Simulation summary

CdCuGe (space group Ima2), (010) surface, 6.3 Å film by PET-MAD-S 1.6 (machine-learned potential) -> γ_surf 0.67 J m-2
AlAs6Ga3In2 (space group P1), neutral As antisite on the In site (site 2 of 2), 24 atoms per supercell by PBE+D3 -> theoretical occupied-unoccupied gap 0.000 eV
Ag2Na (space group Fd-3m), neutral Na vacancy, 24 atoms per supercell by DFT (PBE) -> mean radial displacement of the defect's first coordination shell (positive outward) -0.022 Å, largest host-atom relaxation distance 0.171 Å
Nb6AlIn (space group Pm-3), Ta substituting for Nb, 8.33% Ta by optB88-vdW -> density of states within about 0.4 eV of the Fermi energy 1.252 states/eV per atom
rutile molybdenum(IV) oxide (space group P4_2/mnm) by rVV10 (remark: doubtful: it includes the strain energy of another functional's geometry) -> ΔHf -2.09 eV per atom; vs expt.: formation enthalpy -130 kcal/mol, or -1.879 eV/atom (tetragonal, TiO2 type, 298 K)
perovskite barium metastannate by HSE06 hybrid DFT -> theoretical energy band gap 2.60 eV; vs expt.: band gap 2.99 eV (cubic perovskite, single crystal, 298 K, indirect, melt-grown, undoped, optical absorption)
YTaO4 (space group P21), (100) surface, 10.2 Å film by DFT (PBEsol) -> γ_surf 1.21 J m-2
nickel monosilicide (NiSi) (space group Pmmn), Pt incorporated on the Ni sublattice, 1 out of 16 by r2SCAN meta-GGA -> density of states within about 0.4 eV of the Fermi energy 0.280 states/eV per atom
Ni2Pd (space group P-3m1) by PET-OMat-S (machine-learned potential) -> GH 76.72 GPa, Hill-averaged Young's modulus 202.4 GPa, C11 302.9 GPa, C12 139.3 GPa, C13 115.8 GPa, C33 332.8 GPa
HfSe6SnZr (space group P3m1), Sb incorporated on the Se sublattice (site 1 of 6), 1 out of 24 by PBE+D3(BJ) (remark: doubtful) -> net spin magnetisation per cell 0.288 Bohr magnetons, maximum spin magnetic moment on a single atom 0.047 Bohr magnetons
fluorite-type Al2Cu (110) (space group Fm-3m), thickness t = 6.1 Å by PBE+D3 (remark: doubtful) -> density of states within about 0.2 eV of the Fermi energy 0.407 states/eV per atom
HfSeTe (space group P2/m), nanosheet, 1-layer by DFT-LDA (remark: doubtful: it includes the strain energy of another functional's geometry) -> ΔHf -0.99 eV per atom
boron nitride (BN) (space group P-6m2) by DFT-LDA -> volume per atom 8.7 A^3/atom; vs expt.: BN (F-43m): volume 5.91 Å³/atom (diffraction)
GaAlO3 (space group R32), neutral O vacancy (site 2 of 2), 40-atom cell by DFT (PBEsol) -> mean radial displacement of the defect's first coordination shell (positive outward) -0.026 Å, largest host-atom relaxation distance 0.118 Å
Ru3SiV2Zr3 (space group P-6) by PET-MAD-S 1.6 (machine-learned potential) -> B0 169 GPa
HfRe2 (space group P63/mmc), neutral Hf-on-Re antisite (site 2 of 2), 36-atom cell, Re-rich by r2SCAN meta-GGA -> defect formation enthalpy ΔHf 2.00 eV
ditantalum pentoxide (Ta2O5) (space group Pmmn), N incorporated on the O sublattice (site 3 of 3), N doping level: 10% by r2SCAN meta-GGA -> theoretical occupied-unoccupied gap 0.530 eV
SnSiO4 (space group Cmmm), N substituting for O (4-fold site), under +3% of biaxial strain in the (010) plane ({110} on the underlying tetragonal axes), 3.12% N by HSE06@PBE -> theoretical widest band gap in the vicinity of the Fermi level 2.950 eV, theoretical occupied-unoccupied gap 2.950 eV, net spin magnetisation per cell 1 Bohr magnetons, maximum spin magnetic moment on a single atom 0.311 Bohr magnetons
InGaN2, (010) film, about 12 Å thick (on the ordered crystal's own axes) by DFT-LDA -> theoretical lowest direct bandgap 0.541 eV
MgMnS2 (space group Cm) by SCAN (remark: not the ground state) -> maximum spin magnetic moment on a single atom 4.424 Bohr magnetons
rock-salt gallium monophosphide (space group Fm-3m) by DFT (PBE) -> unit cell dimension a 5.162 Å, mass density 4.862 g/cm3, average distance from each atom to its closest neighbor 2.581 Å, P–neighbour distance averaged over the 6 closest atoms 2.581 Å; vs expt.: GaP (cubic -43m, F-43m): density 4130 kg/m³
A15 GeTa3, neutral C interstitial, supercell of 32 atoms, under tantalum-rich conditions by r2SCAN meta-GGA -> defect formation enthalpy ΔHf 1.21 eV
ordered Hf0.5Ti0.5N (space group C2) by optB88-vdW -> density of states within about 0.4 eV of the Fermi energy 0.397 states/eV per atom
iridium monosilicide (IrSi) (space group P2_13), (001) surface, thickness t = 7.1 Å by SevenNet-l3i5 (machine-learned potential) -> γ_surf 0.97 J m-2